formula & space group & system & theory & remark & result & experiment \\
\hline
Lu2AgLiS4 & Pm & - & RPBE & - & volume per atom 23 Å^3/atom & - \\
ordered W$_{0.5}$Mo$_{0.5}$S$_{1.5}$Te$_{0.5}$ & - & two-dimensional (2D) nanosheet & GGA-PBEsol & doubtful & ionization potential 5.9 eV & - \\
ordered Hf$_{0.5}$Ti$_{0.5}$O$_2$ & P2/c & (001) slab, 10.2 Å thick layer & GGA-PBE & - & surface energy 1.2 J m⁻² & - \\
alpha-quartz SiO$_2$ & P3$_2$21 & F$_{O}$ center, substituted fraction x = 1/18 & SevenNet-0 (machine-learned potential) & - & substitution energy 2.4 eV & - \\
Ca$_2$Si$_2$As$_2$PBr$_3$ & Cm & - & GGA-PBEsol & - & ΔH$_f$ -0.7 eV atom⁻¹ & - \\
Ga$_6$AsSb$_5$ & Cm & Al$_{Ga}$ center (site 6 of 6), substituted fraction x = 1/18 & TPSS & - & computed energy gap between occupied and unoccupied states 0.000 eV & - \\
Ag$_2$Bi$_2$TeSCl$_4$ & Amm2 & - & LDA & doubtful: it includes the strain energy of another functional's geometry & mixing enthalpy with respect to Cmcm AgBiSCl$_2$ and Cmcm AgBiTeCl$_2$ -3.593 meV per atom & - \\
Sn4S7Te & R3m & Bi substituting for Sn (next to 6 S), 1 in 8 & GGA-PBE & doubtful: it includes the strain energy of another functional's geometry & substitution energy 1.1 eV & - \\
CoPtAl$_2$ & Pmc2$_1$ & (010) slab, 5.2 Å thick layer & GGA-PBE & doubtful: it includes the strain energy of another functional's geometry & surface energy 1.6 J m⁻² & - \\
Sc$_3$CuS$_3$TeSe & P-6 & - & HSEsol & - & computed band gap E$_g$ 1.8 eV & - \\
Ti$_3$HfCN$_3$ & R3m & neutral V$_{Hf}$ center, 32 atoms per supercell & GGA-PBE & - & DOS near E$_F$ (about ±0.4 eV) 0.329 states/eV per atom & - \\
Zn$_3$Si$_2$GeN$_6$ & P31m & - & PET-MAD-S 1.6+D3(BJ) (machine-learned potential) & without LO-TO splitting & highest optical phonon frequency at Γ 1004 cm⁻¹ & - \\
trigonal Te & P3$_2$21 & (0001) slab, 11.9 Å thick layer & HSE & - & ionization potential 5.4 eV & Te (P3121): ionisation energy 4.9 eV (photoemission threshold) \\
transjordanite (Ni$_2$P) & - & (10-10) slab, 5.0 Å thick layer & r²SCAN & - & E$_{vac}$ − E$_F$ 4.9 eV & - \\
Ta$_3$Hf$_4$TiSi$_8$ & Pmm2 & - & GGA-PBE & doubtful: the cell and its end members may not have kept one structure & mixing enthalpy with respect to Pmm2 Ta$_3$Ti$_5$Si$_8$ and Pmm2 Ta$_3$Hf$_5$Si$_8$ 4.209 meV per atom & - \\
GeSc$_2$SeTe$_3$ & Imm2 & (100) slab, 14.3 Å thick layer & GGA-PBE & - & electron affinity χ 4.2 eV & - \\
ordered NbAl$_{2.5}$Ga$_{0.5}$ & C222 & - & MACE-MPA-0 (machine-learned potential) & - & polycrystalline shear wave velocity 4.625 km s⁻¹; Debye temperature from elastic constants 611.2 K & - \\
PdNiSi$_2$ & Pmn2$_1$ & In$_{Si}$ center (site 2 of 2), substituted fraction x = 1/16 & GGA-PBEsol & doubtful: it includes the strain energy of another functional's geometry & substitution energy 0.8 eV & - \\
Al$_2$CTe & R3m & (11-20) slab, 7.3 Å thick layer & GGA-PBEsol & - & ionization potential 4.7 eV & - \\
Ni$_2$B & I4/mcm & - & GGA-PBE & - & DOS near E$_F$ (about ±0.2 eV) 0.607 states/eV per atom & - \\
Y2AlSi2 & C2/m & - & GGA-PBE & - & DOS near E$_F$ (about ±0.4 eV) 0.433 states/eV per atom & - \\
TiVGe$_4$ & F222 & Mn$_{V}$ center, substituted fraction x = 1/6 & MACE-MPA-0 (machine-learned potential) & - & substitution energy 1.0 eV & - \\
ordered Mg$_{0.5}$Zn$_{0.5}$O & Pmc2$_1$ & (010) slab, 11.2 Å thick layer & GGA-PBEsol & - & computed band gap E$_g$ 1.7 eV & Mg0.5Zn0.5O (alloy, P63mc): band gap 4.5 eV (film) \\
AlB2-type TiB2 & P6/mmm & Sc substituting for Ti, 1 in 8 & MACE-MPA-0 (machine-learned potential) & - & substitution energy 0.8 eV & - \\
TiSiO$_4$ & P2$_1$ & (001) slab, 4.8 Å thick layer & r²SCAN & - & electron affinity χ 5.2 eV & - \\
ZnAg3 & P63/mmc & Cu substituting for Zn, 25% Cu & r²SCAN & - & DOS near E$_F$ (about ±0.4 eV) 0.281 states/eV per atom & - \\
Al$_5$GaSb$_6$ & Cm & (010) slab, 6.6 Å thick layer & r²SCAN & - & electron affinity χ 4.8 eV & - \\
ordered W$_{0.5}$Mo$_{0.5}$O$_3$ & P4mm & Nb$_{Mo}$ center, substituted fraction x = 1/4 & r²SCAN & doubtful: it includes the strain energy of another functional's geometry & substitution energy -0.8 eV & - \\
GaP & - & (10-10) film, about 10 Å thick, with Sb for the outermost P & GGA-PBE & doubtful & DOS near E$_F$ (about ±0.2 eV) 0.122 states/eV per atom & - \\
ScNi$_4$N$_5$ & P4/mmm & - & GGA-PBE & - & DOS near E$_F$ (about ±0.4 eV) 0.955 states/eV per atom; DOS spin polarization near E$_F$ 0.93 %; max. atomic spin moment m$_s$ 0.148 μB & - \\
Mo2WVS8 & Pmm2, No. 25 & - & r²SCAN+D3(BJ) & - & DOS near E$_F$ (about ±0.4 eV) 0.226 states/eV per atom; mixing enthalpy with respect to Pmm2 W$_3$VS$_8$ and Pmm2 Mo$_3$VS$_8$ -0.559 meV per atom & - \\
ordered Hf$_{0.5}$Ti$_{0.5}$NbSi$_2$ & R3m & neutral V$_{Hf}$ center, 32-atom cell, chemical potentials of the pure elements & r²SCAN & - & formation energy E$_f$ 3.5 eV & - \\